{"formula": "Ta3AlC2", "sg": "P63/mmc", "case": "+2% uniaxial strain along [0001], other dimensions held", "xc": "GGA-PBEsol", "average DOS within approximately ±0.4 eV of the Fermi level [states/eV per atom]": 0.196, "E(ε) − E(0) [meV per atom]": 5.674, "uniaxial stress σ (positive in tension) [GPa]": 7.477}
{"formula": "Mn₂Co₂N", "sg": "Cmmm", "xc": "PET-OMat-S (machine-learned potential)", "VRH shear modulus G [GPa]": 89.02, "Young's modulus E in the Hill approximation [GPa]": 226.4, "ν_VRH": 0.272, "longitudinal wave velocity of the polycrystalline aggregate [km/s]": 6.015, "polycrystalline transverse sound velocity [km/s]": 3.367, "elastic-constant Debye temperature T_D [K]": 514.1}
{"formula": "HfSiC2", "sg": "R3m", "case": "+3.38% shear strain between [11-20] and [1-100]", "xc": "r²SCAN", "average nearest-neighbor distance [angstrom]": 1.957, "shortest Hf–neighbor distance in the first coordination shell [angstrom]": 2.088, "d_max from Hf to its first coordination shell [angstrom]": 2.214}
{"formula": "Ta2CrC3", "sg": "Immm", "xc": "GGA-PBEsol", "magnetic moment [μ_B/atom]": 0.34}
{"formula": "YRu2Si2", "sg": "I4/mmm", "xc": "GGA-PBEsol", "average DOS within approximately ±0.2 eV of the Fermi level [states/eV per atom]": 0.510}
{"formula": "Li₂GaBO₄", "sg": "C2/m", "xc": "LDA", "electron effective mass m* [mₑ]": 0.52}
{"formula": "GaInAsBi", "sg": "P3m1", "case": "(112̄0) biaxial strain, ε = -1%", "xc": "PET-OMat-S (machine-learned potential)", "mean atomic volume [Å³ per atom]": 31.2}
{"formula": "HAlSe₂", "sg": "Pnma", "xc": "GGA-PBEsol", "ΔH_f [eV/atom]": -0.51}
{"formula": "Al3V3N8", "sg": "Pm", "xc": "GGA-PBEsol", "lattice constant a [angstrom]": 7.485, "b-axis lattice constant [angstrom]": 3.175, "unit cell dimension c [angstrom]": 7.792, "density [g/cm3]": 3.494, "average nearest-neighbor distance [angstrom]": 1.802, "interaxial angle β in the conventional cell [deg]": 117.4}
{"formula": "Ge₄SSe₂Te", "sg": "Cm", "xc": "GGA-PBE", "direction-averaged hole mass m_h (harmonic mean) [mₑ]": 0.420}
{"formula": "ScNbO₄", "sg": "Cmmm", "case": "lattice parameters set to YNbO₄ values", "xc": "r²SCAN", "theoretical lowest direct bandgap [eV]": 2.542, "measured": "unstrained ScNbO4 (monoclinic wolframite-type, P2/c): band gap = 4.8 eV (powder, UV-vis diffuse reflectance)"}
{"formula": "RuAg", "sg": "Cmmm", "case": "at 6 GPa", "xc": "AM05", "theoretical VBM–CBM gap [eV]": 0.00}
{"formula": "Au₂GaBSi₂", "sg": "P6̄m2", "xc": "PET-OMAD-S (machine-learned potential)", "lowest ω_opt(Γ) (< 0 if imaginary) [cm⁻¹]": -194.4}
{"formula": "Bi3SbS3Te3", "sg": "R3m", "xc": "LDA", "ΔH_f [eV/atom]": -0.31}
{"formula": "NiSe", "sg": "F4̄3m", "xc": "rev-vdW-DF2", "mean atomic volume [Å³ per atom]": 18.7, "measured": "NiSe (P63/mmc): volume = 15.51 Å³/atom (diffraction)"}
{"formula": "CuGe₃Te₄", "sg": "Cmmm", "case": "P = 8 GPa", "xc": "GGA-PBE", "lattice constant a [angstrom]": 7.946, "b-axis lattice constant [angstrom]": 11.29, "unit cell dimension c [angstrom]": 3.998, "density [g/cm3]": 7.331, "average nearest-neighbor distance [angstrom]": 2.782, "shortest Cu–neighbor distance in the first coordination shell [angstrom]": 2.743}
{"formula": "wurtzite GaAs", "sg": "P6₃mc", "case": "uniaxially strained by -1.5% along [112̄0]", "xc": "r²SCAN", "electron effective mass m* [mₑ]": 0.06, "measured": "unstrained GaAs (phase not stated): electron mass = 0.067 m_e (Γ minimum)"}
{"formula": "In₂GaAs₂Sb", "sg": "P3̄m1", "case": "(0001) biaxial strain, ε = -2.4%", "xc": "GGA-PBE", "mean atomic volume [Å³ per atom]": 23.6}
{"formula": "Al₂PAs", "sg": "P3m1", "case": "(0001) biaxial strain, ε = +2%", "xc": "HSE06@PBE", "theoretical lowest direct bandgap [eV]": 2.723}
{"formula": "CrSb", "sg": "P6₃/mmc", "case": "P = 7.5 GPa", "xc": "PW91", "average DOS within approximately ±0.2 eV of the Fermi level [states/eV per atom]": 0.621, "average Fermi velocity [10⁵ m/s]": 3.658, "spin polarization near the Fermi level [%]": 19.99, "maximum local spin moment [μ_B]": 2.218, "measured": "CrSb (hexagonal, P63/mmc) at ambient pressure: ordered moment = 2.7 μB (for Cr, neutron diffraction)"}
{"formula": "LiZnH2", "sg": "P4/mmm", "xc": "vdW-DF", "ΔH_f [eV/atom]": 0.00}
{"formula": "Sc₂GaAlO₆", "sg": "P6̄m2", "case": "(0001) biaxial strain, ε = -3%", "xc": "GW (G0W0@PBE)", "theoretical VBM–CBM gap [eV]": 5.59}
{"formula": "Al₄Se₃S", "sg": "P3m1", "xc": "PBE+D3", "bulk modulus [GPa]": 31}
{"formula": "AuAlO₂", "sg": "R3̄m", "xc": "LDA", "remark": "without LO-TO splitting", "top zone-centre optical mode [cm⁻¹]": 718}
{"formula": "Ga₆AsN₅", "sg": "P31m", "case": "(0001) biaxial strain, ε = +1.2%", "xc": "GGA-PBEsol", "E(ε) − E(0) [meV per atom]": 3.723, "⟨σ_∥⟩ (tension positive) [GPa]": 3.890}
{"formula": "InGa₄YN₆", "sg": "P3m1", "xc": "GGA-PBEsol", "lattice constant a [angstrom]": 3.325, "unit cell dimension c [angstrom]": 16.35, "density [g/cm3]": 6.011, "average nearest-neighbor distance [angstrom]": 1.980, "shortest Ga–neighbor distance in the first coordination shell [angstrom]": 1.924, "d_max from Ga to its first coordination shell [angstrom]": 2.015}
{"formula": "Ti₂TaVSi₄", "sg": "Pmmm", "case": "uniaxial [010] strain of +1.5%, laterally clamped", "xc": "GGA-PBEsol", "average DOS within approximately ±0.2 eV of the Fermi level [states/eV per atom]": 0.536, "E(ε) − E(0) [meV per atom]": 1.883, "uniaxial stress σ (positive in tension) [GPa]": 2.683}
{"formula": "V6BC3", "sg": "Amm2", "case": "on the lattice of Nb6BC3", "xc": "r²SCAN", "average nearest-neighbor distance [angstrom]": 2.147, "V-site bond distance averaged over the first neighbor shell [angstrom]": 2.574}
{"formula": "CoMg₅O₆", "sg": "P3m1", "xc": "GGA-PBEsol", "theoretical VBM–CBM gap [eV]": 0.00}
{"formula": "Y₂CuO₄", "sg": "I4/mmm", "case": "P = 6 GPa", "xc": "GGA-PBEsol", "theoretical VBM–CBM gap [eV]": 0.00}
{"formula": "CsBa₂Br₅", "sg": "I4/mcm", "xc": "PET-OMAD-S (machine-learned potential)", "lowest ω_opt(Γ) (< 0 if imaginary) [cm⁻¹]": 30.05}
{"formula": "Zn₄SnGeSi₂N₈", "sg": "P1", "xc": "GGA-PBEsol", "direction-averaged hole mass m_h (harmonic mean) [mₑ]": 0.650}